BaMn2V2O8 (I41/acd): theory against experiment

### Volume
| source | value | notes |
|---|---|---|
| measured | 13.03 Å³/atom | diffraction |
| r2SCAN+U | 13.23 Å³/atom | calculated |